rhombohedral MoCo$_3$GeSi$_3$ (R3, rhombohedral), 2 GPa | LDA | average DOS within approximately ±0.2 eV of the Fermi level: 0.720 states/eV per atom
rhombohedral In$_2$NBr (R3m, rhombohedral) | HSE06@PBE | calculated lowest direct bandgap: 1.365 eV
tetragonal Rb$_2$CaZnF$_6$ (P4/mmm, tetragonal) | GGA-PBEsol | Voigt–Reuss–Hill shear modulus: 31.43 GPa | Hill-averaged Young's modulus: 80.44 GPa | C$_{11}$: 117.0 GPa | C$_{12}$: 29.60 GPa | C$_{13}$: 32.57 GPa
tetragonal IrMn (P4/mmm, tetragonal) | GGA-PBE (remark: doubtful) | net spin moment: 0.5 μB per atom
tetragonal ordered Ba$_{0.5}$Sr$_{0.5}$Bi$_3$ (P4/mmm, tetragonal), -2% strain applied along the [100] axis | GGA-PBEsol | calculated band gap E$_g$: 0.0 eV
monoclinic GaAl$_2$As$_3$ (Cm, monoclinic), Cm atomic arrangement with 44% mixed pairs | LDA (remark: doubtful: it includes the strain energy of another functional's geometry) | ΔE$_f$: -0.4 eV/atom
InGaAlAs3 (P3m1), -0.75% uniaxial strain along [11-20] | PBEsol0 | calculated band gap E$_g$: 1.2 eV
Sr2HfGeO6 (Fm-3m), on the lattice of Sr2HfSnO6 | r2SCAN+rVV10 | harmonic mean of the directional hole effective masses: 1.255 m_0
tetragonal ordered Sn$_{0.625}$Ge$_{0.375}$O (P4mm, tetragonal), P4mm atomic arrangement with 50% mixed pairs | optB86b-vdW (remark: doubtful: it includes the strain energy of another functional's geometry) | configurational energy (Cm ordering taken as zero): -2.926 meV atom⁻¹
rutile nickel fluoride (P4$_2$/mnm, tetragonal) | MACE-MPA-0 (machine-learned potential) | volume per atom: 11 Å³ per atom; vs measured: volume = 11.12 Å³/atom (diffraction)
tyrrellite (CuCo$_2$Se$_4$) | GGA-PBE | average DOS within approximately ±0.4 eV of the Fermi level: 0.470 states/eV per atom
WZrSe$_4$, two-dimensional crystal | vdW-DF-C09 | average DOS within approximately ±0.2 eV of the Fermi level: 0.503 states/eV per atom